DFT results

MgYCu2 (space group P4/mmm)
functional: DFT (PBEsol)
heat of formation: -0.1 eV per atom

CdTa2O6 (space group Imm2)
functional: MACE-MPA-0 (machine-learned potential)
cell volume per atom: 13 Å³/atom

Al6NP4As (space group P3m1)
functional: DFT (PBEsol)
remark: doubtful: the gap is so narrow that the bands may be inverted
hole conductivity effective mass (directional harmonic mean): 0.328 m_e

Li2TlGaTe4 (space group I-4), -2% axial strain in the [001] direction
functional: DFT (r2SCAN)
mean ε_trans: 0.854 %

Ag2VPO6 (space group C2/m)
functional: DFT (r2SCAN)
lattice parameter a: 12.33 Å
b-axis length: 6.251 Å
cell length c: 6.332 Å
density: 5.356 g/cm3
average nearest-neighbor distance: 1.711 Å
cell angle beta (conventional cell): 90.40 °
observed: a = 12.431, b = 6.298, c = 6.3 Å (single crystal, single-crystal X-ray diffraction, on the paper's own axes)

TaW3 (space group P4/nmm)
functional: DFT (r2SCAN)
heat of formation: -0.1 eV per atom

MnO2 (space group Pnnm), at 4.5 GPa
functional: BLYP+SOC
magnetic moment: 1.0 μB/atom

CuAl2Se3I (space group Cm)
functional: DFT (PBEsol)
shear modulus (VRH average): 21.78 GPa
Young's modulus E in the Hill approximation: 55.61 GPa
Voigt-Reuss-Hill Poisson ratio ν_VRH: 0.277
polycrystalline longitudinal sound velocity: 3.906 km s⁻¹
S-wave velocity of the polycrystalline material: 2.169 km s⁻¹

ZnN6 (space group C2), +1% axial strain in the [100] direction
functional: DFT (r2SCAN)
remark: doubtful: two programs disagree under PBEsol
cell length c: 7.141 Å
minimum first-shell distance around N: 1.133 Å

MgMoN2 (space group P63/mmc), at 12 GPa
functional: PET-OMAD-S (machine-learned potential)
bulk modulus K: 306 GPa

PtNiGe2Si2 (space group R-3m), +2.4% axial strain in the [0001] direction
functional: DFT (r2SCAN)
remark: without LO-TO splitting
maximum zone-center phonon frequency (no LO-TO splitting): 289 cm⁻¹

PtGe2 (space group Fm-3m)
functional: rev-vdW-DF2
heat of formation: -0.3 eV per atom